Crystal; Symmetry; System; Theory; Remark; Electron affinity χ [eV]; experiment
gallium mononitride (GaN); -; (10-10)-oriented film, around 8 angstroms thick, outermost gallium swapped out for scandium; PBEsol; -; 2.2; -
germanium carbide (GeC); -; neutral V(C) in a sheet, calculated in a cell of 32 atoms; PBEsol; doubtful; 4.3; -
Cd₂HgS₂Se; No. 156; (11-20) surface, t_film = 8.6 Å; MS2; -; 4.5; -
AlN₂OTa; No. 9; (010) surface, t_film = 12.2 Å; B3LYP; -; 3.3; -
MgSeTe₂Zn₂; No. 44; (100) surface, t_film = 8.5 Å; PBE0@PBE; -; 2.8; -
CaF₄Zn; No. 65; (010) surface, t_film = 10.6 Å; PBE0@PBE; -; 2.4; -
antimony monophosphide (SbP); No. 39; atomically thin sheet, layer number N = 1; PBE+D3(BJ); doubtful; 3.7; -
HgSe₃Zn₂; No. 44; (100) surface, t_film = 6.1 Å; PBE+D3(BJ); -; 4.1; -
zincblende aluminium antimonide; -; (110) surface, t_film = 8.7 Å; vdW-DF-C09; -; 4.0; electron affinity 3.6 eV ((110) face, photoelectric threshold minus the band gap)
CdHgSSe; No. 160; (11-20) surface, t_film = 4.3 Å; PBE+D3; -; 3.6; -
wurtzite aluminium nitride; -; (11-20) surface, t_film = 6.3 Å; HSE06@PBE; -; 2.7; AlN (wurtzite, P63mc): electron affinity 1.9 eV (298 K)
potassium trichlorocadmate (KCdCl₃); No. 62; (010) surface, t_film = 6.1 Å; HSE06; -; 3.2; -
B₂CS; -; atomically thin sheet; revTPSS; -; 3.3; -
SeTe₂Zn₃; No. 156; (11-20) surface, t_film = 4.3 Å; HSE06@PBE; -; 2.8; -
LaOS; No. 64; (110) surface, t_film = 8.1 Å; r2SCAN; -; 1.6; -
germanium monophosphide (GeP); -; atomically thin sheet; LDA; -; 4.3; -